- CdZnP₄ (Pc, #7): r2SCAN+rVV10 ρ 3.94 g cm⁻³, formation energy ΔE_cp relative to the most competing phases 17 meV atom⁻¹, cohesive energy (E_coh) 3.09 eV/atom
- Y₃AlO (Pm-3m, #221): r2SCAN shear modulus of elasticity 54 GPa, Young's modulus (Y) 136 GPa
- Na₂W₂O₇ (sodium ditungstate) (P2₁, #4): r2SCAN with the gap of HSE06, with independent particles k (film, λ = 193 nm) 1.78, refractive index n of the film at 193 nm 2.26
- TiTe (titanium monotelluride) (P6₃/mmc, #194): r2SCAN+rVV10 cell volume per atom 22.8 Å^3/atom; vs observed: volume = 20.34 Å³/atom (diffraction)